Computed values

fcc Ca [Fm-3m], -1% uniaxial strain along [001]; MEAM (force field); mean atomic volume: 43 A^3/atom; vs experiment: unstrained Ca (Fm-3m): volume 43.93 Å³/atom (298 K, diffraction)
Mg2SiO4 [#227]; PBE; lattice parameter a: 8.142 Å; mass density: 3.463 g/cm³; average nearest-neighbor distance ⟨dNN⟩: 1.796 Å; vs experiment: a = 8.082 Å (spinel), density 3.563 g/cm³ (ringwoodite, anhydrous)